First-principles data

| Compound | Symmetry | Case | Functional | V/N [Å3/atom] | measured |
|---|---|---|---|---|---|
| Cd₃PbSTe₃ | No. 156 | - | BEEF-vdW | 37.0 | - |
| Ge2Sn3S7Se3 | P3m1 | - | r²SCAN+D3(BJ) | 22.6 | - |
| Ag₂AcScSe₄ | No. 10 | - | r²SCAN+SOC | 25.3 | - |
| Zr4C3N | Pm-3m | - | DFT-HSE06 | 12.6 | - |
| Ga₃AlN₂Sb₂ | No. 156 | - | DFT-r2SCAN | 18.4 | - |
| Y₂Cu₃Zn | No. 8 | - | r²SCAN+SOC | 18.1 | - |
| anatase-type zirconium oxide | No. 141 | +2.4% biaxial strain in the (110) plane | rigid-ion Morse (force field) | 14.6 | unstrained ZrO2 (P21/c): volume 11.88 Å³/atom (diffraction) |
| MnP-type PtGe | Pnma | +1.5% biaxial strain in the (100) plane | r²SCAN+SOC | 16.6 | unstrained PtGe (Pnma): volume 16.14 Å³/atom (diffraction) |
| HfV3P2 | I4mm | - | MS-B86bl | 14.0 | - |
| InAl₃PSb₃ | No. 25 | - | DFT-r2SCAN | 28.2 | - |
| Mg₃ZnO₄ | No. 129 | -1.5% biaxial strain in the (001) plane | DFT-r2SCAN | 9.2 | - |
| HfSSe | No. 156 | at 2 GPa | vdW-DF2 | 24.7 | - |
| chalcopyrite magnesium silicon diphosphide | - | - | DFT-PBEsol | 20.7 | volume 20.65 Å³/atom (diffraction) |
| NiPt3Si8 | Pm-3m | - | DFT-PBEsol | 15.2 | - |
| V₆Mo | No. 148 | - | DFT-r2SCAN | 13.6 | - |
| Sn3PbS8 | R-3 | - | OFR2 | 25.8 | - |
| Sr₂Ge (distrontium germanide) | No. 225 | -1% uniaxial strain along [111] | AM05 | 36.5 | unstrained Sr2Ge (Pnma): volume 33.67 Å³/atom (diffraction) |
| rock-salt gallium(III) nitride | - | - | DFT-HSE06 | 9.3 | GaN (P63mc): volume 11.52 Å³/atom (diffraction) |
| Pt₄SeS₃ | No. 121 | - | DFT (LDA) | 18.6 | - |
| Mo₂Rh | No. 67 | - | HISS | 14.8 | - |
| Ca3MgCu2 | P4/mmm | - | PET-OMat-S (machine-learned potential) | 25.3 | - |
| LiZrSe₂ | No. 164 | -1.5% uniaxial strain along [0001] | DFT-r2SCAN | 20.0 | - |
| Cs₆OTeS | No. 156 | - | DFT-PBEsol | 38.1 | - |
| Mg₂SiO₄ (dimagnesium silicate) | No. 164 | +3% biaxial strain in the (0001) plane | DFT-r2SCAN | 10.9 | unstrained Mg2SiO4 (Pnma): volume 10.34 Å³/atom (diffraction) |